DFT results

## RuAl2 intermetallic (I4/mmm, tetragonal), (110) surface, 17.8 Å thick film
PBE results
E_vac − E_F: 4.38 eV

## PdZnAl4 intermetallic (I222, orthorhombic), neutral palladium-on-zinc antisite defect, (100) biaxial strain ε = -1.2%, 24-atom cell, relative to the pure elements
MACE-MPA-0 (machine-learned potential) results
formation enthalpy: -1.45 eV

## indium gallium nitride (InGaN2) (P3m1, trigonal), neutral indium vacancy (site 2 of 3), vs. pure elements, 36 atoms/cell
PBE results
formation enthalpy: 5.90 eV

## Al2Ga4Sb3N3 (Pm, monoclinic)
PET-MAD-S 1.6 (machine-learned potential) results
volume per atom: 19.1 Å3/atom

## MoTaS3Te (P3m1, trigonal), vanadium substituting for tantalum, substitution level 1/4
PBE+D3(BJ) results
unit-cell parameter a: 3.299 Å
c-axis length: 12.26 Å
⟨d_NN⟩ (dopant site, 6-fold coordination): 2.404 Å
change in average atomic volume: -1.264 %

## antifluorite K2O, (110) surface, 6.7 Å thick film
HSE06 results
calculated minimum direct band gap: 1.972 eV

## PtNiCuAl2 intermetallic (P3m1, trigonal), neutral copper vacancy, vs. pure elements, 30 atoms/cell
AM05 results
remark: doubtful: it includes the strain energy of another functional's geometry
formation enthalpy: 1.11 eV

## titanium tin selenide (TiSnSe4) (P-3m1, trigonal), aluminum substituting for titanium, doped at 1 in 4, biaxially strained by +1% in the (0001) plane
LDA results
average DOS within approximately ±0.4 eV of the Fermi level: 0.264 states/eV per atom

## α-cristobalite SiO2, neutral silicon vacancy, 24-atom simulation cell
PBE results
mean outward relaxation of the nearest neighbours around the defect: -0.160 Å
largest displacement magnitude among host-lattice atoms: 0.520 Å

## hafnium sulfide (HfS2), neutral hafnium vacancy in a sheet, 36-atom simulation cell
PBE results
remark: doubtful: the moment doesn't fit the electron count, so bands are partly filled on this k-mesh
total spin magnetic moment of the cell: 3 μ_B
highest spin moment of any atom: 0.495 μ_B

## TiCoCu2 intermetallic (Pmmm, orthorhombic)
MACE-MPA-0 (machine-learned potential) results
volume per atom: 12.8 Å3/atom

## CaPd5 intermetallic (P6/mmm, hexagonal), ε_biaxial = +1.6%, strain plane (0001)
r2SCAN results
average DOS within approximately ±0.4 eV of the Fermi level: 0.778 states/eV per atom

## Hg3Cd3Se5Te (P3m1, trigonal)
r2SCAN results
E_f: -0.47 eV per atom

## Hg3Zn3STe5 (P3m1)
SevenNet-l3i5+D3(BJ) (machine-learned potential) results
E_f: -0.24 eV per atom

## AuCuSn2 intermetallic (P3m1, trigonal)
PET-OMat-S (machine-learned potential) results
G_H: 23.84 GPa
polycrystalline Young's modulus (Hill): 64.38 GPa
elastic tensor component C11: 93.75 GPa
elastic tensor component C12: 60.22 GPa
elastic tensor component C13: 52.84 GPa
elastic tensor component C33: 128.0 GPa

## Ni2LaB2C (I4/mmm, tetragonal)
PBE results
average DOS within approximately ±0.4 eV of the Fermi level: 0.355 states/eV per atom

## SnNbS3Se (Cm, monoclinic), 2D slab, 1L
optB88-vdW results
E_vac − E_F: 5.71 eV

## magnesium zinc chloride (Mg2ZnCl6), selenium substituting for chlorine (next to 1 Mg and 2 Zn) in a sheet, substitution level 1/18
LDA results
remark: doubtful
electron affinity: 6.91 eV

## CoAgCu2 intermetallic (P4/mmm, tetragonal), (110) surface, 5.7 Å thick film
PET-OMat-S (machine-learned potential) results
surface energy γ: 1.36 J/m²

## AlScGaInO6 (Cm, monoclinic)
AM05 results
remark: doubtful: it includes the strain energy of another functional's geometry
mixing energy relative to InGaAl2O6 and InGaSc2O6 in the Cm structure: 57.39 meV per atom

## magnesium osmium hydride (Mg2OsH6) (Fm-3m, cubic), (111) surface, 3.8 Å thick film
SCAN results
electron affinity: 1.20 eV

## wurtzite CdTe (P63mc), (11-20) surface, 6.9 Å film
revPBE+D3(BJ) results
electron affinity: 3.21 eV
expt.: CdTe (cubic, F-43m): electron affinity = 4.28 eV

## Fe6LiSiGe3 (R3m, rhombohedral)
PET-OMat-S (machine-learned potential) results
compression modulus: 131 GPa

## MgCdI4 (P21/m)
PET-MAD-S 1.6+D3(BJ) (machine-learned potential) results
G_H: 5.51 GPa
polycrystalline Young's modulus (Hill): 14.39 GPa
maximum zone-centre vibrational frequency of the computational cell: 304.0 cm-1

## Th2Ga (I4/mcm), (101) surface, 9.1 Å film
PBEsol results
E_vac − E_F: 3.28 eV

## titanium niobium nitride (Ti3Nb2N5) (I4/mmm, tetragonal), (110) surface, 8.6 Å thick film
PBE results
calculated bandgap: 0.00 eV

## gallium aluminum arsenide (GaAl4As5) (Imm2, orthorhombic)
PBE results
directionally averaged hole effective mass (harmonic mean): 0.210 m₀

## Au (Fm-3m, cubic), (311) surface, 11.1 Å thick film
PBE+D3(BJ) results
remark: doubtful: it includes the strain energy of another functional's geometry
surface energy γ: 1.60 J/m²
expt.: Au (fcc, Fm-3m): mean surface energy = 1.4 J/m²

## titanium silicide (TiSi), (100) surface slab, thickness of about 13 Å, with substitution of the outermost Si by Al
PBEsol results
average DOS within approximately ±0.2 eV of the Fermi level: 0.549 states/eV per atom

## GaS (R-3m)
PBE+D3(BJ) results
E_f: -0.73 eV per atom
expt.: GaS (P63/mmc): formation enthalpy = -210 kJ/mol (298 K, thermochemical tables)

## SnCd2Li4GeS8 (Pm, monoclinic)
PBEsol results
aggregate compressional wave velocity V_P: 4.249 km/s
speed of sound (shear waves, polycrystal): 2.144 km/s
Debye temperature from elastic constants: 256.9 K

## SnGe3Si2N8 (R3m, rhombohedral), aluminum substituting for silicon (6-fold site), substitution level 1/4
mBJ results
remark: doubtful
total spin magnetic moment of the cell: 1 μ_B